Q: What does HSE give for the (10-10) trigonal NaRhS2 surface (space group P-3m1, no. 164) (9.3 Å thick layer)?
A: The surface formation energy is 0.82 J/m^2.

Task: estimate the BEEF-vdW result for a neutral H interstitial defect in tetragonal Hf3ZrC4 (space group P4/mmm, no. 123) (32-atom simulation cell, with respect to the elemental phases) (remark: doubtful: it includes the strain energy of another functional's geometry).
Answer: E_form 0.97 eV

Task: estimate the LDA result for trigonal CoRe2O8 (space group P-3m1, no. 164).
Answer: net magnetic moment μ 0.27 μ_B/atom
Measurements on it find a saturation moment per atom of 0.1818 μB (powder, 2 K, VSM M-H curve to 9 T).

Task: estimate the HSE result for tetragonal Cs2CuAuCl6 (space group I4/mmm, no. 139).
Answer: volume per atom 30.6 Å^3/atom

Task: estimate the HISS result for Pb substituting for Au in Nb3Au2 (space group I4/mmm) (1 in 10).
Answer: DOS within ~0.4 eV of EF 0.418 states/eV per atom

Task: estimate the HSE result for the (110) tetragonal Ta4NbW5 surface (space group P4/mmm, no. 123) (9.1 Å thick layer).
Answer: work function 4.91 eV

Task: estimate the r²SCAN result for the (110) cubic V3Mo surface (space group Fm-3m, no. 225) (8.5 Å thick layer).
Answer: surface formation energy 2.69 J/m^2

Task: estimate the r²SCAN result for the (10-10) trigonal AgMnSe2 surface (space group P-3m1, no. 164) (9.8 Å thick layer).
Answer: work function 5.53 eV

Q: What does r2SCAN+SOC give for tetragonal Ca6ZrSe8 (space group I4/mmm, no. 139)?
A: The computed largest spacing between adjacent energy levels near the Fermi level is 1.895 eV and the computed energy gap between occupied and unoccupied states is 1.895 eV.

Q: What does r²SCAN give for the (10-10) trigonal Ti3MoAl2 surface (space group P-3m1, no. 164) (3.9 Å thick layer)?
A: The DOS within ~0.2 eV of EF is 1.214 states/eV per atom.

Q: What does r²SCAN give for triclinic In8P5Sb3 (space group P1, no. 1)?
A: The lattice parameter a is 4.340 Å, the length of lattice vector b is 7.538 Å and the unit-cell edge length c is 14.46 Å.

Task: estimate the r²SCAN result for tetragonal CrMn2Si (space group P4/mmm, no. 123).
Answer: lattice parameter a 2.794 Å and unit-cell edge length c 5.488 Å

Q: What does GFN1-xTB (tight binding) give for monoclinic Ga6Al4P8SbAs (space group Pm, no. 6)?
A: The GH is 34.18 GPa, the E_Hill is 87.74 GPa, the largest normal-mode wavenumber at the simulation cell's Brillouin-zone center is 397.2 cm-1, the ΔH_mix relative to Ga3Al2P4As (R3m) and Ga3Al2P4Sb (R3m) is -2.615 meV atom⁻¹, the Hill-averaged Poisson ratio is 0.283 and the empirically estimated Vickers hardness is 5.161 GPa.

Task: estimate the r²SCAN result for monoclinic VWBC (space group Pm, no. 6).
Answer: DOS within ~0.4 eV of EF 0.467 states/eV per atom

Q: What does GGA-PBEsol give for orthorhombic Co3Ni5 (space group Cmmm, no. 65)?
A: The formation enthalpy is 0.01 eV atom⁻¹.

Task: estimate the HSE result for Ta substituting for Sc in Sc2ZrCo3 (space group P4/mmm) (1 in 8).
Answer: DOS within ~0.4 eV of EF 0.374 states/eV per atom, spin polarisation near the Fermi level 29.49 % and maximum site-projected spin moment 1.622 μ_B

Q: What does r²SCAN give for tetragonal IrPdCo2Si2 (space group P4mm, no. 99)?
A: The DOS within ~0.4 eV of EF is 0.635 states/eV per atom, the spin polarisation near the Fermi level is -57.07 %, the GH is 69.76 GPa, the E_Hill is 189.3 GPa, the single-crystal elastic constant C11 is 289.6 GPa and the single-crystal elastic constant C12 is 172.7 GPa.

Task: estimate the GGA-PBEsol result for tetragonal Rh4Ni3Ge (space group I4/mmm, no. 139).
Answer: lattice parameter a 3.809 Å, unit-cell edge length c 13.69 Å, crystallographic density Dx 11.04 g/cm^3, average nearest-neighbour interatomic distance 2.546 Å and average distance between Ge and its 12 nearest neighbours 2.607 Å

Q: What does HSE give for monoclinic Sn2Si5C4Ge3 (space group Cm, no. 8)?
A: The formation enthalpy is 0.39 eV atom⁻¹.

Q: What does HSE give for Ni-site B in γ-Ni2SiO4 (on 1 of 8 sublattice sites) (remark: doubtful: it includes the strain energy of another functional's geometry)?
A: The substitution energy E_sub is 2.18 eV.

Task: estimate the HSE result for Ga substituting for Pt (site 1 of 3) in Pt5Ni4Cu (space group P4/mmm) (20% Ga).
Answer: DOS within ~0.4 eV of EF 0.369 states/eV per atom, spin polarisation near the Fermi level -27.29 %, net spin magnetization integrated over the cell 3.844 μ_B and maximum site-projected spin moment 1.284 μ_B

Q: What does rev-vdW-DF2 give for monoclinic Sn4SO2Se3Te2 (space group Pm, no. 6) (remark: doubtful: the cell and its end members may not have kept one structure)?
A: The ΔH_mix relative to Sn4S3Se3Te2 (Pm) and Sn4O3Se3Te2 (Pm) is 12.98 meV atom⁻¹.

Q: What does GGA-PBEsol give for Na3BiO4 (space group I4/mmm) (remark: doubtful: it relaxed to a cell whose proportions differ from the given one's by over 8%)?
A: The median optical transition energy is 4.592 eV.

Q: What does HISS+SOC give for monoclinic LaRuSi2 (space group P2_1/m, no. 11)?
A: The DOS within ~0.2 eV of EF is 0.302 states/eV per atom.